Simulation summary

Ag2S [Pn-3m] / MACE-MPA-0 (machine-learned potential) / volume 27.2 Å³ per atom; vs expt.: Ag2S (P21/c): volume = 17.97 Å³/atom (diffraction)
KO3Br [R3m], at a pressure of 4.5 GPa / SevenNet-l3i5 (machine-learned potential) / volume 15.9 Å³ per atom; vs expt.: KO3Br (R3m) at ambient pressure: volume = 16.95 Å³/atom (diffraction)
AlB2-type niobium diboride, -1% [11-20] uniaxial strain / GGA-PBEsol / volume 9.1 Å³ per atom
KO3Cl phase II [R3m] / PET-OMAD-S (machine-learned potential) / volume 16.9 Å³ per atom; vs expt.: KO3Cl (P21/m): volume = 17.05 Å³/atom (diffraction)
TiZr2N [P6_3/mmc] / GGA-PBEsol / volume 16.3 Å³ per atom
GaBP2 [P-4m2], at 4.5 GPa / GGA-PBEsol / volume 14.9 Å³ per atom
Hf2Ge [I4/mcm], -0.75% biaxial strain in the (001) plane / GGA-PBEsol / volume 18.6 Å³ per atom
CoB [Pm-3m] / GGA-PBEsol / volume 7.4 Å³ per atom; vs expt.: CoB (Pnma): volume = 7.86 Å³/atom (diffraction)
Ni2LuYSb2 [P-4m2] / GGA-PBEsol / volume 20.1 Å³ per atom
AlH3 [R-3c], +2% biaxial strain in the (10-10) plane / MACE-MPA-0 (machine-learned potential) / volume 9.3 Å³ per atom; vs expt.: unstrained AlH3 (Pnnm): volume = 9.52 Å³/atom (293 K, diffraction)
NiZr2 [I4/mcm] / GGA-PBEsol / volume 17.7 Å³ per atom; vs expt.: volume = 18.32 Å³/atom (diffraction)
ordered Ta0.5Nb0.5P [P-6m2] / GGA-PBE / volume 16.0 Å³ per atom